Simulation summary

compound	symmetry	method	V/N [Å³/atom]	experiment
HfNbTe4	P2/m	rev-vdW-DF2	27.7	-
tetragonal CuGaS4Zn2	I-42m	SevenNet-0 (machine-learned potential)	19.7	volume = 19.03 Å³/atom (299 K, diffraction)
monoclinic ordered Si0.875Ge0.125	Cm	PET-OMat-S (machine-learned potential)	20.8	-
zinc(II) selenide (ZnSe)	-	Stillinger-Weber (force field)	22.8	volume = 22.55 Å³/atom (diffraction)
D023 titanium trialuminide	-	r2SCAN	15.5	-
Mo3Ni2	C2/m	EAM (force field)	14.3	-
tetragonal ordered Sr0.5Ca0.5NbO3	P4mm	PBEsol	13.1	-
zinc-blende mercuric telluride	-	PBE	36.7	volume = 34.01 Å³/atom (diffraction)
β-quartz silicon dioxide	-	SevenNet-0 (machine-learned potential)	14.0	volume = 13.23 Å³/atom (diffraction)
CoAl	P63/mmc	PBEsol	12.0	-
orthorhombic ordered Sn0.5Si0.5Ge2Pb	Amm2	r2SCAN	28.2	-
zinc-blende Si0.5Ge0.5	-	PET-OMAD-S (machine-learned potential)	21.2	-